First-principles data

We ran DFT (r2SCAN) on a (001)-oriented surface of Ti$_3$Mn$_2$Ag (P4/mmm) (treated as non-magnetic) and found that its surface energy is 1.25 J/m². We ran r2SCAN+rVV10 on LiBrO$_4$·3H$_2$O (P6$_3$mc) and found that its density ρ is 2.48 g/cm³, its decomposition energy (negative if stable) is 93 meV atom⁻¹ and its cohesive energy of the solid is 3.29 eV per atom. We ran r2SCAN+rVV10 on CrVSe2Cl2 (Pmm2) (remark: the magnetic order is undecided) and found that its largest site-resolved magnetic moment is 2.85 μ_B, its volume magnetization μ$_{0M}$ is 0.45 T and its FM stabilisation energy against the most favourable competing order is 0.0 meV per magnetic atom. We ran r2SCAN+U on ilmenite-type manganese metastannate and found that its volume per atom is 12.1 Å3/atom. When it is measured, the volume is 12.02 Å³/atom (diffraction). When Zr$_3$NiO (Cmcm) is calculated with DFT (r2SCAN), the density ρ is 7.21 g/cm³, the decomposition energy (negative if stable) is -25 meV atom⁻¹, the cohesive energy of the solid is 6.31 eV per atom and the D(E$_F$) is 0.63 per eV per atom. We ran DFT (r2SCAN) on Be$_4$SbO$_7$ (F-43m) and found that its largest site-resolved magnetic moment is 0.14 μ_B, its volume magnetization μ$_{0M}$ is 0.10 T, its magnitude of the spin polarization at the Fermi level is 100 % and its FM stabilisation energy against the most favourable competing order is 21 meV per magnetic atom. When Zn$_2$SnS$_4$ (I-4) is calculated with DFT (r2SCAN), the volume per atom is 22.4 Å3/atom. We ran DFT (r2SCAN) on V3MoO6 (R32) (remark: the magnetic order is undecided) and found that its total magnetic moment per atom is 0.40 Bohr magnetons per atom. We ran DFT (r2SCAN) on a (310)-oriented surface of CaAg$_9$Al$_2$ (I4$_1$/amd) and found that its surface energy is 0.96 J/m². We ran DFT (r2SCAN) on a (11-23)-oriented surface of CdAlSbTe (R3m) and found that its surface energy is 0.19 J/m². When ZrSb$_{12}$O$_{20}$ (I23) is calculated with DFT (r2SCAN), the volume per atom is 15.3 Å3/atom. We ran hybrid DFT (HSE06) on CaLa$_3$MgAlO$_8$ (Amm2) and found that its total magnetic moment per atom is 0.00 Bohr magnetons per atom.